Calculated properties

- Sr2CaTi2O7 in I4mm, +2.25% biaxial strain in the (100) plane: PBE calculated electronic band gap 1.8 eV
- MoSeTe in P6$_{3}$mc: PBE+D3(BJ) harmonic mean of the directional hole effective masses 1.082 m_e, polycrystalline shear modulus in the Voigt-Reuss-Hill approximation 41.30 GPa, isotropic Young's modulus in the Voigt–Reuss–Hill (VRH) scheme 98.52 GPa, elastic stiffness constant C$_{11}$ 159.2 GPa, elastic stiffness constant C$_{12}$ 34.63 GPa
- ScTiN$_{2}$ in P4mm: PBE heat of formation -1.8 eV atom⁻¹
- Ni$_{3}$TeO$_{6}$ in R3: CHGNet 0.3.0 (machine-learned potential) average volume per atom 11 Å^3/atom [expt.: volume = 10.37 Å³/atom (292 K, diffraction)]
- GaScAl2O6 in R3, -1% biaxial strain in the (0001) plane: PBEsol calculated electronic band gap 4.8 eV
- ZnTe in F$\bar{4}$3m: WC calculated minimum direct band gap 0.946 eV [expt.: band gap = 2.39 eV (2 K)]
- ordered Mg$_{0.5}$Zn$_{0.5}$O in P3m1, biaxially strained by +0.5% in the (0001) plane: GW (G0W0 from PBE) calculated electronic band gap 3.1 eV [expt.: Mg0.5Zn0.5O (alloy): band gap = 4.5 eV (film)]
- PbMnCl$_{6}$ in Pmma: r2SCAN magnetic moment per atom 0.5 μB/atom